DFT results

PBEsol gives BiTeO4 (C2) a unit-cell parameter a of 12.78 Å, a lattice constant b of 5.608 Å, a unit cell dimension c of 10.27 Å and a lattice angle β of the conventional cell of 115.2 °. r²SCAN gives Bi on the Cd site (BiCd) in chalcopyrite CdSiAs2 (sublattice concentration 1/8) a unit-cell parameter a of 6.029 Å, a unit cell dimension c of 10.77 Å, an average bond length at the dopant site (4 nearest neighbors) of 2.833 Å and a change in average atomic volume of 2.086 %. r²SCAN+D3(BJ) predicts that ordered Hf0.5Zr0.5S0.75Se1.25 (Pm, #6) has a unit-cell parameter a of 6.448 Å, a lattice constant b of 3.724 Å and a unit cell dimension c of 12.16 Å. r²SCAN predicts that Sc2Se (P6_3/mmc, #194) has a unit-cell parameter a of 3.593 Å, a unit cell dimension c of 12.28 Å, a D_calc of 4.085 g cm⁻³, a mean nearest-neighbor separation of 2.736 Å and a min. internuclear distance of 2.736 Å. PBEsol predicts that Te on the I site (TeI) (5-fold site) in K2PtI6 (P4/mnc, #128) (sublattice concentration 1/24) has a unit-cell parameter a of 7.408 Å, a unit cell dimension c of 11.78 Å and a change in average atomic volume of -0.019 %. rVV10 predicts that Zn on the Cd site (ZnCd) in CdAt2 (C2/m, #12) (sublattice concentration 1/12) has a unit-cell parameter a of 7.635 Å, a lattice constant b of 4.409 Å, a unit cell dimension c of 7.486 Å, an average bond length at the dopant site (6 nearest neighbors) of 3.022 Å and a change in average atomic volume of -0.675 %. r²SCAN predicts that SrRhSn (P4/nmm, #129) has a unit-cell parameter a of 4.542 Å, a unit cell dimension c of 7.516 Å, a D_calc of 6.625 g cm⁻³, a mean nearest-neighbor separation of 2.879 Å and a min. internuclear distance of 2.680 Å. r²SCAN predicts that Ir substituting for Al in NiAs-type AlP (P63/mmc) (6.25% Ir) has a unit-cell parameter a of 3.605 Å, a unit cell dimension c of 5.643 Å, an average bond length at the dopant site (6 nearest neighbors) of 2.474 Å and a change in average atomic volume of -0.647 %. r²SCAN gives K substituting for Nb in ferroelectric LiNbO3 (R3c) (12.5% K) a unit-cell parameter a of 5.209 Å, a unit cell dimension c of 14.03 Å, an average bond length at the dopant site (6 nearest neighbors) of 2.495 Å and a change in average atomic volume of 3.896 %. r²SCAN predicts that ordered Sc0.125Ga0.625Al0.25N (Cm, #8) has a unit-cell parameter a of 21.39 Å, a lattice constant b of 3.201 Å and a unit cell dimension c of 5.559 Å. r²SCAN gives MgLaY (I4mm, #107) a unit-cell parameter a of 3.849 Å, a unit cell dimension c of 12.86 Å, a D_calc of 4.395 g cm⁻³, a mean nearest-neighbor separation of 3.340 Å and a min. internuclear distance of 3.281 Å. r²SCAN gives Li on the Pd site (LiPd) (14-fold site) in Pd5AuIn3 (P6_3/mcm, #193) (sublattice concentration 1/20) a unit-cell parameter a of 7.921 Å, a unit cell dimension c of 5.621 Å, an average bond length at the dopant site (14 nearest neighbors) of 2.955 Å and a change in average atomic volume of -0.169 %. r²SCAN gives RuPt2Ni2Al5 (P4mm, #99) a unit-cell parameter a of 3.003 Å and a unit cell dimension c of 14.55 Å. r²SCAN gives Ta3Ti2VC6 (P-1, #2) a unit-cell parameter a of 3.100 Å, a lattice constant b of 5.341 Å and a unit cell dimension c of 8.173 Å. PBEsol predicts that BaUTe4 (C2/m, #12) has a unit-cell parameter a of 15.98 Å, a lattice constant b of 6.245 Å, a unit cell dimension c of 10.23 Å, a D_calc of 7.499 g cm⁻³, a mean nearest-neighbor separation of 3.099 Å and a lattice angle β of the conventional cell of 129.8 °. As measured, it has b = 6.304 Å (100 K, X-ray diffraction, on the paper's own axes). r²SCAN+rVV10 gives Na on the Ti site (NaTi) in ordered Zr0.5Ti0.5Se2 (P2/m, #10) (doped with 25% sodium) a unit-cell parameter a of 5.978 Å, a lattice constant b of 3.739 Å, a unit cell dimension c of 6.434 Å, an average bond length at the dopant site (6 nearest neighbors) of 2.840 Å and a change in average atomic volume of 0.562 %. HSE06 gives KTaN2 (I-42d) a unit-cell parameter a of 5.838 Å, a unit cell dimension c of 8.673 Å, a D_calc of 5.574 g cm⁻³, a mean nearest-neighbor separation of 2.175 Å and a min. internuclear distance of 1.930 Å. r²SCAN predicts that Ga substituting for Zn in Mn3Pd4Zn (I4/mmm) (1 in 4) has a unit-cell parameter a of 4.077 Å, a unit cell dimension c of 14.10 Å, an average bond length at the dopant site (12 nearest neighbors) of 2.741 Å and a change in average atomic volume of 0.114 %. HSE06 predicts that SrIn2S4 (I422, #97) has a unit-cell parameter a of 7.550 Å, a unit cell dimension c of 6.477 Å, a D_calc of 4.007 g cm⁻³, a mean nearest-neighbor separation of 2.582 Å and an In–neighbour distance averaged over the 4 closest atoms of 2.475 Å. r²SCAN gives ordered Ga0.75Al0.25P0.375As0.625 (Pm, #6) a unit-cell parameter a of 7.905 Å, a lattice constant b of 3.954 Å and a unit cell dimension c of 11.18 Å. PBEsol gives a (0001) film of Cu2Sn3 (about 8 Å thick) a unit-cell parameter a of 6.742 Å, a mean nearest-neighbor separation of 2.550 Å and a thickness between the outermost atoms of 7.201 Å. HSE06 predicts that BaHOBr (Pnma, #62) has a unit-cell parameter a of 7.605 Å, a lattice constant b of 4.384 Å and a unit cell dimension c of 10.77 Å. Experimentally, BaHOBr (Pnma) has a = 7.596, b = 4.388, c = 10.302 Å (295 K, neutron powder diffraction, on the paper's own axes). r²SCAN gives Sn on the Ru site (SnRu) in B20 RuGe (sublattice concentration 1/16) a unit-cell parameter a of 4.890 Å, an average bond length at the dopant site (13 nearest neighbors) of 2.855 Å and a change in average atomic volume of 2.235 %. r²SCAN predicts that O on the N site (ON) (site 1 of 4) in GaAl2N3 (C2/m, #12) (sublattice concentration 1/18) has a unit-cell parameter a of 12.72 Å, a lattice constant b of 2.910 Å, a unit cell dimension c of 5.843 Å, an average bond length at the dopant site (6 nearest neighbors) of 2.129 Å and a change in average atomic volume of 1.677 %. r²SCAN gives HfNi2B2 (I4/mmm, #139) a unit-cell parameter a of 3.406 Å, a unit cell dimension c of 8.701 Å, a D_calc of 10.45 g cm⁻³, a mean nearest-neighbor separation of 2.073 Å and a min. internuclear distance of 1.762 Å. r²SCAN gives Ga substituting for Ge in CdZnSiGeAs4 (I-4) (1 in 5) a unit-cell parameter a of 5.769 Å, a unit cell dimension c of 11.18 Å, an average bond length at the dopant site (4 nearest neighbors) of 2.438 Å and a change in average atomic volume of -0.052 %. HSE06 gives LiAg3ZrSe4 (P-43m, #215) a unit-cell parameter a of 6.227 Å, a D_calc of 5.072 g cm⁻³, a mean nearest-neighbor separation of 2.628 Å and an Ag–neighbour distance averaged over the 4 closest atoms of 2.657 Å. r²SCAN predicts that Mg3Y3Cu2Ga (P-62m, #189) has a unit-cell parameter a of 7.513 Å, a unit cell dimension c of 4.028 Å, a D_calc of 4.525 g cm⁻³, a mean nearest-neighbor separation of 2.868 Å and a min. internuclear distance of 2.743 Å. r²SCAN gives Sb on the S site (SbS) (site 1 of 2) in ordered CdS0.5Se0.5 (I2_12_12_1, #24) (sublattice concentration 1/8) a unit-cell parameter a of 6.002 Å, a lattice constant b of 5.989 Å, a unit cell dimension c of 24.56 Å, an average bond length at the dopant site (4 nearest neighbors) of 2.760 Å and a change in average atomic volume of 1.979 %. r²SCAN gives Sr5Ga5Bi (P-6m2, #187) a unit-cell parameter a of 5.798 Å and a unit cell dimension c of 10.55 Å. r²SCAN gives Mn substituting for Rh in HfRhNi2 (P4/mmm) (1 in 8) a unit-cell parameter a of 3.773 Å, a unit cell dimension c of 3.795 Å, an average bond length at the dopant site (12 nearest neighbors) of 2.668 Å and a change in average atomic volume of 0.070 %. r²SCAN predicts that Al on the Si site (AlSi) in CaRh2Si2 (I4/mmm, #139) (sublattice concentration 1/10) has a unit-cell parameter a of 4.092 Å, a unit cell dimension c of 10.02 Å, an average bond length at the dopant site (5 nearest neighbors) of 2.475 Å and a change in average atomic volume of 1.088 %.